Calculated properties

When Ag<sub>2</sub>Mo<sub>3</sub>O<sub>9</sub> [P-3m1] is calculated with DFT-r2SCAN, the rigidity modulus is 98 GPa and the tensile modulus is 258 GPa.
When Rb<sub>2</sub>PtC<sub>2</sub> [P4<sub>1</sub>22] is calculated with DFT-HSE06, the calculated band gap is 1.74 eV.
When SrCa<sub>2</sub>H<sub>6</sub> [P-3m1] (carriers: holes, per-atom: 0.1) is calculated with DFT-r2SCAN, the r2SCAN superconducting transition temperature at a doping of 0.1 holes per atom is 11.3 K, the superconducting T<sub>c</sub> from an anisotropic r2SCAN calculation at a hole concentration of 0.1 per atom is 11.3 K, the r2SCAN electron-phonon coupling constant λ at a doping of 0.1 holes per atom is 0.68 and the logarithmic average frequency of the Eliashberg function α²F(ω) from r2SCAN with 0.1 doped holes per atom is 35.9 meV.
When dicalcium nitride (Ca<sub>2</sub>N) [R-3m] is calculated with DFT-PBEsol, the ρ<sub>ph</sub>(300 K) along the most conductive axis is 7.57 μΩ-cm, the ratio of the resistivity along the least conductive direction to that along the most conductive is 15.76, the resistivity due to phonon scattering at 77 K, calculated with Ziman's formula is 0.98 μΩ-cm, the phonon-limited TCR at 300 K is 0.409 % per K, the Drude relaxation time at 300 K is 61.5 fs and the unscreened plasma energy ħω_p calculated with the PBEsol functional is 2.69 eV. In the lab, Ca2N (R-3m) shows a plasma energy of 2.78 eV (Drude-Lorentz fit to reflectivity).
When In7Se2S7 [C2/m] is calculated with r2SCAN+rVV10, the rigidity modulus is 30 GPa and the tensile modulus is 76 GPa.
We ran r2SCAN+rVV10 on Ca3SnTe4 [Cmcm] and found that its density is 4.85 g/cc, its formation energy ΔE<sub>cp</sub> relative to the most competing phases is 34 meV/atom and its cohesive energy is 4.00 eV per atom.
When ZnGaGeN<sub>3</sub> [P2<sub>1</sub>] is calculated with DFT-HSE06, the calculated band gap is 3.10 eV. Measurements on ZnGaGeN3 (alloy, P63mc) find a band gap of 3.03 eV (diffuse reflectance).
We ran DFT-PBEsol on CuAsP [P2<sub>1</sub>/c] and found that its average volume per atom is 17.4 Å3/atom.
We ran G₀W₀@r2SCAN on Zn<sub>3</sub>GaAl<sub>4</sub> [R-3m] and found that its hot-electron lifetime at 2 eV (G0W0) is 14.0 fs, its G0W0 electron inelastic scattering length at 2 eV is 21.1 nm, its G0W0 electron inelastic scattering length at 5 eV is 4.1 nm, its inelastic lifetime τ of 2 eV holes in the G0W0 approximation is 11.7 fs and its G0W0 hole inelastic mean free path at 2 eV is 15.5 nm.
We ran DFT-r2SCAN on chalcopyrite-type BeSiP<sub>2</sub> and found that its rigidity modulus is 76 GPa and its tensile modulus is 183 GPa.
When the (100) surface of Cs4GaAlBi4 [P21/m] is calculated with DFT-r2SCAN, the E<sub>surf</sub> is 0.18 J m-2.
We ran DFT-r2SCAN on the (010) surface of V2Ir2Ge9 [Imm2] and found that its E<sub>surf</sub> is 1.41 J m-2.